Calculated properties

Task: estimate the DFT (PBEsol) result for ScAlO3 perovskite in Pnma.
Answer: computed lowest direct bandgap 4.816 eV

Q: What does HSE06@PBE give for tetragonal Na2HgI4 in I-4 (+2% biaxial strain in the (001) plane)?
A: The computed lowest direct bandgap is 3.187 eV.

Q: What does hybrid DFT (HSE06) give for HfZrSe4 in C2/m (remark: doubtful: the step to a band edge, which was taken from another method's bands, may not hold here)?
A: The computed lowest direct bandgap is 0.783 eV.

Task: estimate the DFT (r2SCAN) result for monoclinic Al4B3P7 in Cm (+0.5% biaxial strain in the (001) plane).
Answer: computed lowest direct bandgap 1.219 eV

Task: estimate the hybrid DFT (HSE06) result for a 2D slab of WSeTe.
Answer: computed lowest direct bandgap 1.989 eV

Q: What does HSE06@PBE give for hexagonal diamond silicon (+1% biaxial strain in the (10-10) plane)?
A: The computed lowest direct bandgap is 1.587 eV.
Experimentally, unstrained Si (phase not stated) has a smallest direct gap of 3.4 eV (4.2 K, at Γ point).

Q: What does GW (G0W0 from PBE) give for marcasite iron disulfide?
A: The computed lowest direct bandgap is 1.032 eV.

Q: What does mBJ give for tetragonal Sc2AsPO8 in I-4m2 (+0.75% biaxial strain in the (001) plane)?
A: The computed lowest direct bandgap is 5.527 eV.

Task: estimate the DFT (r2SCAN) result for HfSiO4 in Fmmm.
Answer: computed lowest direct bandgap 4.834 eV

Q: What does HSE06@PBE give for InGaO3 in R-3 (+1.2% biaxial strain in the (0001) plane)?
A: The computed lowest direct bandgap is 3.358 eV.
As measured, unstrained InGaO3 (β-Ga2O3 type, C2/m) has a band gap of 3.3 eV (approximate).

Q: What does DFT (r2SCAN) give for rhombohedral MgZnO2 in R-3m?
A: The computed lowest direct bandgap is 3.719 eV.
Experimentally, MgZnO2 (alloy, P63mc) has a band gap of 4.5 eV (film).

Task: estimate the DFT (PBE) result for rhombohedral NaNbN2 in R-3m.
Answer: computed lowest direct bandgap 1.311 eV

Task: estimate the PBEsol+D3(BJ)-ATM result for orthorhombic SiCO4 in Cmmm (at 5 GPa).
Answer: computed lowest direct bandgap 2.026 eV

Q: What does PBE0 give for tetragonal HfSi3C4 in P-4m2?
A: The computed lowest direct bandgap is 2.435 eV.

Q: What does HSE06@PBE give for monoclinic ZrPtS4 in P2/m (+1.2% uniaxial strain along [010])?
A: The computed lowest direct bandgap is 1.765 eV.

Q: What does DFT (LDA) give for tetragonal GeSi2 in I-4m2 (+1% biaxial strain in the (001) plane)?
A: The computed lowest direct bandgap is 0.363 eV.